Calculated properties

## Hf3TiO8 in Cmmm, on the lattice of Hf3ZrO8
HSE06 results
remark: doubtful
harmonic average of the effective mass of holes over crystal directions: 0.682 m_0

## rhombohedral TaV2N3 in R32, no. 155
PBEsol results
formation energy from the elements: -1.3 eV per atom

## Nb2CoRu3 in Cmmm
r2SCAN results
V/N: 14 Å^3/atom

## rhombohedral VMoS2Te2 in R3m, no. 160, in the unit cell of WMoS2Te2
r2SCAN+D3(BJ) results
total magnetic moment per atom: 0.2 μB per atom

## cubic CoNi5S8 in F-43m, no. 216, [110] axis strained by +2.4%, remaining dimensions unchanged
r2SCAN results
average distance from each atom to its closest neighbor: 2.193 Å
min. S–1NN distance: 2.140 Å
maximum distance from S to its first-shell neighbors: 2.304 Å

## monoclinic CoFe8Ni3 in P2/m, no. 10, in the unit cell of CoFe8Pt3
PBEsol results
total magnetic moment per atom: 2.1 μB per atom

## FePt3Co8 in P2/m
PET-OMat-S (machine-learned potential) results
formation energy from the elements: -0.1 eV per atom

## tetragonal NaTaO3 in P4/mbm, no. 127
MACE-MPA-0+D3(BJ) (machine-learned potential) results
V/N: 12 Å^3/atom
measured: NaTaO3 (Pnma): volume = 11.74 Å³/atom (diffraction)